DFT results

compound; space group; system; theory; remark; result; experiment
Ag6SnSb; Pmm2, orthorhombic; (001) biaxial strain, ε = +2%; DFT-PBEsol; doubtful; strain energy 5.491 meV atom⁻¹; -
In2GaSb3; Imm2, orthorhombic; -; SevenNet-0 (machine-learned potential); -; B0 37 GPa; -
TiWN2; R-3m, rhombohedral; at 4.5 GPa; DFT-PBEsol; -; volume 10 A^3/atom; -
Bi2RuAlO6; P4/mmm, tetragonal; -; DFT-PBE; -; "calculated density 9.012 g/cm^3; mean nearest-neighbour distance 2.074 Å; lattice parameter along the a axis 3.886 Å; c-axis lattice parameter 7.834 Å; average Ru-site bond length (6 nearest neighbors) 1.973 Å"; -
antifluorite dimagnesium stannide; -; keeping the Mg2Pb lattice; MACE-MPA-0 (machine-learned potential); -; B0 31 GPa; unstrained Mg2Sn (Fm-3m): bulk modulus = 41.3 GPa (single crystal, from measured single-crystal elastic constants)
caesium magnesium fluoride; Pm-3m, cubic; -; DFT-PBEsol; -; "lowest zone-center optical phonon frequency (negative if imaginary) 148.8 cm-1; mean clamped-ion dielectric constant 2.516; n_avg (long-wavelength limit, mean over directions) 1.586; birefringence (ne − no) 0.000"; -
BiSb3Se2Te4; -; free-standing 2D crystal, +1.6% in-plane uniaxial strain perpendicular to the shortest lattice vector, other dimensions fixed; DFT-PBEsol; -; IP 5.1 eV; -
HfZrTi2S8; Pmm2, orthorhombic; -; DFT (r2SCAN); doubtful: the average over energy may be far from the value at the Fermi level itself, and can even change the other way; mean density of states in a window of roughly ±0.4 eV centred on EF 0.115 states/eV per atom; -
Hf3ZrSSe7; -; free-standing 2D crystal; MS2; doubtful: it includes the strain energy of another functional's geometry; heat of formation -1.4 eV per atom; -
Ga6PAs5; Cm; -; PET-MAD-S 1.6 (machine-learned potential); -; volume 22 A^3/atom; -
zincblende magnesium monoxide; -; -; SevenNet-0+D3(BJ) (machine-learned potential); -; B0 124 GPa; MgO (Fm-3m): bulk modulus = 162 GPa (300 K)
BiSbSe3; -; sheet; PBE+D3; -; calculated minimum direct energy gap 1.090 eV; -